Computed values

InP, under biaxial strain of +3% in the (001) plane
functional: Vashishta (force field)
cell volume per atom: 25.9 Å3/atom
experimental value: unstrained InP (F-43m): volume 25.03 Å³/atom (diffraction)

rock-salt BaSe (#225)
functional: r2SCAN
cell volume per atom: 36.7 Å3/atom
experimental value: volume 35.94 Å³/atom (diffraction)

rhombohedral LaBi2FeO6 (#146)
functional: r2SCAN
cell volume per atom: 15.0 Å3/atom

tetragonal InS (#140), ε_[110] = -1.5%, uniaxial
functional: revPBE+D3
cell volume per atom: 26.0 Å3/atom
experimental value: unstrained InS (Pnnm): volume 23.29 Å³/atom (diffraction)

orthorhombic WMoSiN (#25), ε_[010] = +2%, uniaxial
functional: PBE
cell volume per atom: 13.1 Å3/atom

tetragonal La2ZnNbO6 (#123)
functional: PET-OMat-S (machine-learned potential)
cell volume per atom: 13.3 Å3/atom

trigonal ordered Sn0.25Si0.75 (#156)
functional: rSCAN
cell volume per atom: 23.5 Å3/atom

rhombohedral LaRu2FeO6 (#146)
functional: PET-OMat-S (machine-learned potential)
cell volume per atom: 11.9 Å3/atom

Mg3ZnO4 (Cmmm)
functional: AM05
cell volume per atom: 9.6 Å3/atom

cubic Ag3Al (#225)
functional: PBE
cell volume per atom: 17.2 Å3/atom

trigonal ordered HgS0.25Se0.75 (#156), under biaxial strain of -1.2% in the (0001) plane
functional: r2SCAN
cell volume per atom: 28.4 Å3/atom

rock-salt TiC (#225), pressurized to 2.5 GPa
functional: GFN1-xTB (tight binding)
cell volume per atom: 9.7 Å3/atom
experimental value: TiC (Fm-3m) at ambient pressure: volume 10.13 Å³/atom (diffraction)

1T-SnSe2 (#164)
functional: rev-vdW-DF2
cell volume per atom: 26.3 Å3/atom
experimental value: volume 25.64 Å³/atom (diffraction)

tetragonal RbBaInP2 (#115)
functional: PBEsol
cell volume per atom: 39.0 Å3/atom

B2 MnHg, under biaxial strain of +3% in the (111) plane
functional: LDA
cell volume per atom: 16.7 Å3/atom
experimental value: unstrained MnHg (Pm-3m): volume 18.21 Å³/atom (diffraction)

spinel LiTi2O4 (Fd-3m), +3% biaxial strain in the (001) plane
functional: PET-MAD-S 1.6 (machine-learned potential)
cell volume per atom: 10.8 Å3/atom
experimental value: unstrained LiTi2O4 (Fd-3m): volume 10.55 Å³/atom (diffraction)

monoclinic SnO2 (#15)
functional: PBE
cell volume per atom: 16.9 Å3/atom
experimental value: SnO2 (P42/mnm): volume 11.92 Å³/atom (diffraction)

trigonal ordered Mg0.375Zn0.625O (#156), under biaxial strain of +2% in the (11-20) plane
functional: PBEsol
cell volume per atom: 12.1 Å3/atom

orthorhombic ordered CoP0.5As0.5 (#26), under biaxial strain of -3.6% in the (001) plane
functional: PBEsol
cell volume per atom: 11.6 Å3/atom

orthorhombic WTe2 (#31), ε_[010] = +2%, uniaxial
functional: r2SCAN+D3(BJ)
cell volume per atom: 26.3 Å3/atom

tetragonal GeBiSbSe4 (#119)
functional: LDA
cell volume per atom: 25.7 Å3/atom

Co (Fm-3m)
functional: WC
cell volume per atom: 10.4 Å3/atom
experimental value: volume 11.17 Å³/atom (diffraction)

hexagonal diamond Si (#194), under biaxial strain of -1% in the (10-10) plane
functional: LAK
cell volume per atom: 20.0 Å3/atom
experimental value: unstrained Si (Fd-3m): volume 20.02 Å³/atom (diffraction)

W3MoS3Se5 (P3m1), -2% uniaxial strain along [11-20]
functional: GFN1-xTB (tight binding)
cell volume per atom: 18.0 Å3/atom